DFT results

L12 Ni3Fe (Pm-3m, #221), biaxially strained by -3% in the (001) plane by DFT-LDA → magnetic moment per atom 1.2 μB/atom [observed: unstrained Fe0.25Ni0.75 (Pm-3m): saturation moment per atom 1.22 μB (single crystal, 300 K, atomically ordered, volume magnetization)]
In4Te2SeS (P3m1, #156), biaxially strained by -3% in the (0001) plane by HSE06@PBE → calculated minimum direct band gap 0.783 eV
Ag3Al4 (Amm2, #38) by r²SCAN → crystal density 6.101 g/cm^3, ⟨dNN⟩ 2.695 Å, lattice parameter a 2.984 Å, length of lattice vector b 4.422 Å, unit-cell edge length c 17.80 Å, d_avg (Al site to first-shell neighbours) 2.888 Å
A15 vanadium-gallium (Pm-3n, #223) by GGA-PBEsol → magnetic moment per atom 0.1 μB/atom
ZrHfN2 (R-3m) by GGA-PBEsol → formation enthalpy -2.0 eV atom⁻¹
Pd4SiGe3 (Pm) by MACE-MPA-0 (machine-learned potential) → lowest optical phonon frequency at Γ (imaginary shown as negative) 81.28 cm-1
CuAu-ordered AgInSe2 (P-4m2), +1.5% biaxial strain in the (110) plane by GGA-PBEsol → lattice parameter a 4.190 Å, unit-cell edge length c 6.243 Å, crystal density 5.771 g/cm^3, ⟨dNN⟩ 2.610 Å, shortest Se–neighbor distance in the first coordination shell 2.607 Å, longest Se bond length in the first coordination shell 2.618 Å [observed: unstrained AgInSe2 (chalcopyrite, I-42d): density 5.81 g/cm³ (X-ray)]
TaSnS4 (P2/m, #10) by PBE+D3(BJ) → mean Sn-site bond distance (CN = 6) 2.611 Å
SrBi2Te4, sheet by vdW-DF-C09 → E_vac − E_VBM 5.6 eV
W4S3Se4Te (P3m1) by HSE03 → calculated VBM–CBM gap 0.8 eV
Li4AlTaO6 (Amm2), +3% biaxial strain in the (100) plane, other dimensions held by GGA-PBEsol → direction-averaged hole mass mh (harmonic mean) 2.148 m0, ⟨σ∥⟩ (tension positive) 4.140 GPa
cubic BaTiO3 (Pm-3m), +2.4% biaxial strain in the (001) plane, other dimensions held by RPBE → calculated VBM–CBM gap 1.6 eV [observed: unstrained BaTiO3 (Pm-3m): band gap 3.41 eV (thermal gap from high-temperature equilibrium conductivity (above 600 C), conductivity minimum vs PO2)]
Cs2NaScF6 (Fm-3m, #225) by DFT-LDA → shear modulus (VRH average) 26.56 GPa, Young's modulus (Voigt–Reuss–Hill average) 68.06 GPa, C11 85.57 GPa, C12 35.04 GPa, C44 27.46 GPa
Li5In4 (P-3m1), +0.8% uniaxial strain along [11-20] by r²SCAN → calculated VBM–CBM gap 0.0 eV
PbSe (F-43m) by GGA-PBE → V/N 41 A^3/atom [observed: PbSe (Fm-3m): volume 28.45 Å³/atom (120 K, diffraction)]
TaSi3C3Sn (Pmm2, #25) by GGA-PBE → average DOS within approximately ±0.2 eV of the Fermi level 0.348 states/eV per atom
erbium (Er) (P63/mmc, #194) by MACE-MPA-0 (machine-learned potential) (remark: not the ground state) → V/N 31 A^3/atom [observed: volume 30.50 Å³/atom (43 K, diffraction)]
AuSbSn2 (P-3m1) by GGA-PBE → average DOS within approximately ±0.2 eV of the Fermi level 0.476 states/eV per atom
ordered Zr0.25Ti0.75Si (Pm, #6), biaxially strained by +1.5% in the (001) plane by r²SCAN+rVV10 → calculated VBM–CBM gap 0.0 eV
Sr2TaSnO6 (P4/mmm, #123) by MACE-MPA-0 (machine-learned potential) → lowest optical phonon frequency at Γ (imaginary shown as negative) 11.45 cm-1
AuAsSSe (Amm2), at 1 GPa by DFT-LDA → V/N 19 A^3/atom
lead sesquioxide (Pb2O3) (P21/c, #14), +2.4% [100] uniaxial strain by HSEsol → calculated minimum direct band gap 2.100 eV
Ga3Al2N2Sb3 (R3m) by rSCAN (remark: doubtful: it includes the strain energy of another functional's geometry) → formation enthalpy -0.1 eV atom⁻¹
Pb2HfTiO6 (P4/mmm, #123) by GGA-PBEsol → formation enthalpy -2.5 eV atom⁻¹